| formula | space group | system | experiment | method | remark | result |
|---|---|---|---|---|---|---|
| CH2CCHC adsorbed on Ni/Si-terminated NiSi(010) (axes b < a < c) | - | - | - | optB88-vdW//rev-vdW-DF2 | the same calculation in rev-vdW-DF2 missed its lab check | E_form using CH4 gas and H2 gas as references 4.21 eV |
| Ti–Ta pair (neutral atoms, isolated) | - | lowest-energy electronic solution found, interaction potential in units of the bare nucleus–nucleus Coulomb energy | - | scalar-relativistic r2SCAN | not checked against measurements | screening function at an interatomic distance of 0.7 Å 0.0191; screening function at an interatomic distance of 0.8 Å 0.0125; screening function at an interatomic distance of 0.9 Å 0.00826 |
| 4H-silicon carbide | P6_3mc, #186 | Au at the Si position (Au_Si), most favourable atomic arrangement for each defect charge | - | HSE | not checked against measurements | ΔE^f (q = -1, E_F = E_v, hydrostatic, ΔV/V_0 = -1.5%) 205 meV; ΔE^f (q = -1, E_F = E_v, hydrostatic, ΔV/V_0 = +1.5%) -200 meV; change in defect formation energy at -2% biaxial strain in the (001) plane for charge state -1, with the Fermi level at the VBM 236 meV; change in defect formation energy at +2% biaxial strain in the (001) plane for charge state -1, with the Fermi level at the VBM -434 meV; strain-induced shift in formation energy for the lowest-energy defect orientation, uniaxial stress along [100], -1% strain, q = -1, E_F = E_VBM -6 meV; strain-induced shift in formation energy for the lowest-energy defect orientation, uniaxial stress along [100], +1% strain, q = -1, E_F = E_VBM -106 meV |
| a free-standing (101) film of 5 cation layers cut from tetragonal (P42/nmc) HfO2 | - | indexed on a 3.6 × 3.6 × 5.2 Å cell, 1×2 cell, bare | - | r2SCAN+rVV10 | the same calculation in HSE06 missed its lab check; it may have no barrier to the lower form; only metastable; the k-mesh can miss a band edge | IP (bulk VBM, average of both sides) 7.61 eV |
| clean (2×1)-reconstructed Si0.75Ge0.25(001) under −1.0% epitaxial strain, matched to Si | - | reaction B (adatom) + Si (top layer) → B (top layer) + Si (adatom) (an adatom's exchange into the top layer), 2.36 nm² slab cell | - | transition-state theory on rev-vdW-DF2//r2SCAN+rVV10 | not checked against measurements; one random arrangement of the alloy | log₁₀ of the first-order rate constant for barrier crossing at 400 °C, in s⁻¹ 6.9; log₁₀ of the first-order rate constant for barrier crossing at 600 °C, in s⁻¹ 8.3; log₁₀ of the first-order rate constant for barrier crossing at 800 °C, in s⁻¹ 9.3; log₁₀ of the first-order rate constant for barrier crossing at 1000 °C, in s⁻¹ 9.9 |
| gas-phase reaction AuCl(PEt3) → AuCl + PEt3 | - | - | - | a collision-limit estimate on r2SCAN-D4//PBE0-D3(BJ) | not checked against measurements | log10(k∞,max/s⁻¹) at 200 °C -17.5; log10(k∞,max/s⁻¹) at 300 °C -11.2; log10(k∞,max/s⁻¹) at 400 °C -6.8 |
| single copper adatom on suspended monolayer GaSe without defects | - | - | - | RPBE on r2SCAN+rVV10 geometries | the same calculation in r2SCAN+rVV10 missed its lab check | E_ads at the most favorable site, referenced to the isolated atom, positive for binding 0.75 eV; energy at the top of the pass-through barrier, relative to the atom far from the sheet 0.09 eV |
| vaporization of 1/2 Nb2Cl10(s) as NbCl5(g) | - | molecular solid, space group: P21/c, formula units per primitive cell: 2 | - | rev-vdW-DF2 | this method missed its lab check on differences between like compounds; probably too high, as the crystal has no thermal expansion or disorder | entropy change on sublimation at 298 K and 1 bar 185 J/(mol K) |
| amorphous In-Ga-Zn oxide (In:Ga:Zn = 4:1:1) | - | Ga atom (neighbours O at 1.89, 1.93, 1.94 and 2.05 Å; H at 1.63 Å; nearest metal Zn at 3.18 Å; 1.63 Å from the defect) at an O vacancy holding one H (charge -1; as H on metal; the missing O was bonded to 2 In and 2 Ga; nearest metals Ga at 1.8 Å, Ga at 2.2 Å, In at 2.3 Å, In at 2.3 Å and Ga at 3.4 Å) | - | HSE06 on r2SCAN geometries | such values missed their lab check; a learned potential made the glass; the structure isn't a minimum in HSE06; it may ionize in a larger cell; metals trap two of the electrons, and in HSE06 such forms are almost never as stable as charge +1 | ⁷¹Ga quadrupolar coupling constant C_Q 9.1 MHz; asymmetry η_Q of the quadrupole coupling tensor 0.55 |
| atomic Cl on the Si-terminated C54-TiSi2(111) surface | - | axes a < b < c, 1.5 Cl atoms/nm², most stable site | - | r2SCAN+rVV10 on rescaled rev-vdW-DF2 geometries | the same calculation in rev-vdW-DF2 missed its lab check on pure metals; the clean surface is partly reconstructed | adsorption energy (Cl taken from gaseous HCl minus ½ H2, negative if exothermic) -1.00 eV |
| α-silicon nitride | - | Mn interstitial (Mn_i) | - | r²SCAN | - | Q_Bader(Mn), q = +2 1.41 e; Q_Bader(Mn), q = +1 0.90 e; Q_Bader(Mn), q = 0 0.51 e; Q_Bader(Mn), q = -4 -0.46 e |
| transition state in the aqueous cleavage of the Si-Ge bond of SiH2(GeH3)-GeH3 (a cluster model of SiGe) by acid hydrolysis with H3O⁺ | - | 3 further explicit waters, etchant at 1 mol/L, direct path with no adduct; at this point: Si-O forms, Si-Ge breaks and 2 H transfers | - | ωB97M-V/SMD//B3LYP-D4 | - | Wiberg index of the scissile Si–Ge bond to the leaving group 0.29; q_IAO(central Si) 0.74 e; IAO partial charge of the leaving germanium atom -0.26 e; Wiberg index of the developing Si···O bond 0.53 |
| hydrogenated amorphous SiC with 42 atomic percent hydrogen (simulated as Si40C44H60) | - | reaction Si-H + H2 → Si-H + H2 of one molecule with one Si-H bond, for one representative 1.48 Å bond, attacked Si with Si–H 1.48 Å and Si–C 1.84, 1.88 and 1.95 Å, leaving H bonded to 1 Si | - | transition-state theory on r2SCAN+rVV10 | not checked against measurements; the glass is a bond-switching model; other bonds change too; no tunnelling or back reaction | log10 prefactor (s⁻¹, incl. ZPE term, 25 °C) 11.1; base-10 logarithm of the unimolecular rate constant in s⁻¹ for reaction of the pre-reactive complex at 400 °C -9.3; log10(r/s⁻¹) for the per-bond rate r at 400 °C and an equilibrium gas pressure of 1 bar -14.8; log10 prefactor (s⁻¹, incl. ZPE term, 400 °C) 10.9; base-10 logarithm of the unimolecular rate constant in s⁻¹ for reaction of the pre-reactive complex at 900 °C -0.9; log10(r/s⁻¹) for the per-bond rate r at 900 °C and an equilibrium gas pressure of 1 bar -5.7 |
| gaseous ReO2H | - | name: hydridodioxorhenium | - | binary-encounter-Bethe (BEB) theory on Hartree-Fock orbitals with an ωB97M-V threshold | not checked against measurements; its ionization threshold is unsure; Hartree-Fock's electronic state may differ from DFT's; a ground state's spin is unsure | σ_ion (total, electron impact, 12 eV) 0.0695 Å²; σ_ion (total, electron impact, 15 eV) 0.404 Å²; σ_ion (total, electron impact, 20 eV) 1.77 Å²; σ_ion (total, electron impact, 30 eV) 4.04 Å²; σ_ion (total, electron impact, 50 eV) 6.10 Å²; σ_ion (total, electron impact, 70 eV) 6.77 Å² |
| W(001)/o-Hf0.5Zr0.5O2/W(001) capacitor | - | O atom (bonded to 1 W at 2.00 Å and 3 Zr at 2.12 to 2.44 Å; 1.9 Å into the orthorhombic Hf0.5Zr0.5O2 from the electrode's outer plane that the polarization points away from) in a stack | - | PBEsol ΔSCF on r2SCAN geometries | atoms' shifts narrowly missed their lab check; one small model of the interface; the oxide's binding energies are probably too high | Fermi-level-referenced O 1s binding energy (calibrated with one measured line) 530.96 eV |
| ordinary Si–O bond in the vicinity of the interface of amorphous HfO2 on amorphous SiO2 | - | 1.3 Å into the amorphous SiO2 from interface 1, total charge 0, reaction: Si-O + a free H atom → Si• + H-O | - | LC-ωPBE | one path at one site in one model; the bonds that change differ from those named; the path may cross electronic states; an end point may not be fully relaxed; more than one step, with one saddle converged; not checked against measurements | energy of the transition state relative to the neutral site alone and a free H atom 2.35 eV |
| InGaZnO4 | P2/m | vanadium (V, which isn't a vacancy) on Ga's site, Ga and Zn ordered in rows, charge +1, spin 1/2, about Cs symmetry, nucleus: In with 6 O at 2.14 to 2.22 Å, 3.63 Å from the atom with the most spin, mean of 2 alike | - | HSE | - | ∫(ρ↑ − ρ↓) dV over the atom's Voronoi cell 0.003 electrons; integrated s spin density inside the atomic PAW sphere 0.002 electrons; p-orbital spin population in the atom's PAW sphere 0.001 electrons |
| HNEtMe adsorbed on Si(100)-(2×1), with one H on each dimer atom | - | coverage 0.85 per nm², intact | - | RPBE-D3//r2SCAN+rVV10 | not checked against measurements | E_ad (negative values indicate attraction to the surface) -0.30 eV |
| AlMe3 adsorbed on α-cristobalite SiO2(101) with 4.9 OCH3 per nm² | - | molecular adsorption, coverage 0.61 nm⁻² | - | ωB97M-V//r2SCAN+rVV10 | not checked against measurements; counts from the monomer, though the vapour can be largely dimers; at best metastable, as a reacted form is lower in r2SCAN+rVV10 | E_ad (negative values indicate attraction to the surface) -1.09 eV |
| reaction 3 Mo(PF3)6(g) + 4/3 SiH3Cl(g) → Mo3Si(s) + 1/3 SiCl4(g) + 18 PF3(g) + 2 H2(g) | - | - | - | RPBE//rev-vdW-DF2 | this method missed its lab check, putting depositions too far uphill | reaction energy without zero-point or thermal corrections 4.29 eV; Gibbs free energy change at 200 °C for gaseous reactants and products each at 1 bar -9.33 eV; Gibbs free energy change at 300 °C for gaseous reactants and products each at 1 bar -11.88 eV; Gibbs free energy change at 400 °C for gaseous reactants and products each at 1 bar -14.39 eV |
| trigonal Ni2Ga3 | P-3m1, #164 | (0001) single crystal, transport along [11-20], fully diffuse surface scattering (p = 0) | - | r2SCAN + a Boltzmann size-effect model | not checked against measurements; its bulk resistivity comes from a calculation that missed its lab check | film resistivity ρ at t = 5 nm, T = 295 K 15.5 μΩ-cm; film resistivity ρ at t = 10 nm, T = 295 K 10.9 μΩ-cm; film resistivity ρ at t = 20 nm, T = 295 K 8.41 μΩ-cm |
| methylated silica glass (SiCOH) with equal numbers of methyl groups and Si atoms (simulation cell Si22C22O33H66) | - | reaction Si-O + HBr → Si-Br + H-O of one molecule with one Si-O bond, pre-reaction complex at one representative 1.63 Å Si–O bond, attacked Si coordinated by 3 O and 1 C, leaving O by 2 Si, Si–O–Si angle 133° | - | r2SCAN+rVV10 | the glass is a bond-switching model | attacked-Si Bader charge 3.14 e; net Bader charge on the departing O -1.63 e; Bader charge on the Br atom of the molecule -0.23 e; net atomic charge of the transferred H from Bader analysis 0.22 e |
| the reaction AlH3Cl* → AlH2Cl* + H* on Al/Ir-terminated IrAl(110) | - | - | - | harmonic transition-state theory on rev-vdW-DF2 | this method missed its lab check on barriers; a bond is so stretched that an adsorbate may be little more than its pieces; the barrier may be too low, as DFT didn't follow the whole path | log10 k_f(200 °C) in s⁻¹ 11.2; log10 k_f(300 °C) in s⁻¹ 11.5; log10 k_f(400 °C) in s⁻¹ 11.8; log₁₀(k_−1/s⁻¹), reverse step, per site with θ = 1 for each reacting adsorbate, T = 300 °C 5.2 |
| Ge(100)-(2×1):H,OH (one of each per dimer, OH at the same end of every dimer in a row) | - | gain peak (mostly the Ge-H stretch of GeH bonded to three Ge) in the infrared difference spectrum (after less before, reacting groups only, field normal to the surface, 20 cm-1 line width) of the step O-H* + HfCl4 → O-HfCl3* + HCl, lateral cell size 1.3 nm² | - | r2SCAN+rVV10 | the product may have lower forms | wave number (harmonic) 2100 cm^-1 |
| gas-phase reaction CH3CH2SH + Si(NH2)4 → NH3 + Si(NH2)3(SCH2CH3) | - | second reactant: a molecular model of an amino group; surface modeled: silicon nitride | - | ωB97M-V//ωB97X-D3(BJ) | not checked against measurements; part of the path wasn't followed, so the barrier may be higher | singlet TS enthalpy relative to isolated reactants (T = 298 K) 79.3 kJ/mol |
| NiAs-type rhodium monotelluride | - | - | - | TASK | not checked against measurements | ρλ along the a axis at constant λ 12.3 ×10⁻¹⁶ Ω m²; product of bulk resistivity and electron mean free path for current along c, with constant mean free path 7.88 ×10⁻¹⁶ Ω m²; ρλ averaged over directions at constant λ 10.4 ×10⁻¹⁶ Ω m² |
| gaseous Sn(CH2SiMe3)Cl3⁻ | - | doublet, anion of: trichloro(trimethylsilylmethyl)tin | - | ωB97X-D3(BJ) | - | distance between the central Sn atom and a coordinating C atom 2.149 Å; shortest centre–ligand Sn–Cl bond distance 2.403 Å; longest center-to-ligand Sn–Cl distance 2.527 Å; smallest C–Sn–Cl bond angle 94 degrees; max. bond angle C-Sn-Cl 107 degrees; minimum bond angle θ(Cl–Sn–Cl) 97 degrees |
| cubic Cu (copper) | Fm-3m, #225 | Zr_Cu-N_i pair, supercell with 108 lattice sites | - | r²SCAN | not checked against measurements; only an order of magnitude, with no vibrational entropy | base-10 logarithm of the mass-action constant for pair formation at 100 °C (dilute solution, concentrations per host atom) 16.2; base-10 logarithm of the mass-action constant for pair formation at 400 °C (dilute solution, concentrations per host atom) 9.4 |
| Ir-on-Ir(111) thermal ALD recipe (pulse 1: Ir(MeCp)(1,5-cyclooctadiene), pulse 2: O3, pulse 3: H2) | - | doses: 10 Pa for 2 s then 100 Pa for 10 s then 100 Pa for 10 s, with 5 s purges, cod: 1,5-cyclooctadiene | - | a mean-field microkinetic model on rev-vdW-DF2 (worse than guessing on published processes) | this model missed its lab check; the model has no sink for the precursor's carbon, so any that stays limits growth; no sign that the precursor is stable; rests on which adsorbates are assumed to crowd each other; the precursor may go on decomposing, so the real window may end far lower; the film may be impure; near this end, etching may be this functional's error | upper temperature limit of the ALD window (scanned from 50 to 400 °C) 375 °C |
| amorphous Al2O3 | - | reaction Al-O + H2O → Al-OH + H-O of one molecule with one Al-O bond, at one 1.72 Å bond picked for a low transition state, with the attacked Al bonded to 4 O, and the leaving O to 3 Al at angles of 127° and 148° to the bond, in the product | - | r2SCAN+rVV10 | a learned potential made the glass; other bonds change too; the attacked bond doesn't fully break | Al–O distance for the scissile bond (attacked to departing atom) 1.76 Å; separation between the Al under attack and the incoming molecule's O 1.88 Å; distance d(O–H) between the molecule's O and the H being transferred 3.07 Å; leaving O–transferred H separation 0.97 Å |
| Se-doped InP (F-43m, 3.1×10²⁰ cm⁻³, 1.56% of P sites substituted) | - | neutral impurity under periodic boundary conditions, site-symmetry group -43m, cell constrained to the undoped r2SCAN+rVV10 lattice | - | r²SCAN | not checked against measurements | average Se nearest-neighbor distance 2.713 Å; Se off-center displacement 0.00 Å; mean undoped-host bond length at the substitution site 2.549 Å |
| orthorhombic IrSi (iridium monosilicide) | Pnma, #62 | (001) face, outer planes as cut: Si/Si/Ir/Ir at depths of 0.0/0.8/1.7/2.3 Å, axes: 5.6 × 3.3 × 6.3 Å | IrSi (Pnma): work function = 5.08 eV (photoemission in UHV) | RPBE//rev-vdW-DF2 | not checked against measurements | work function φ 4.8 eV |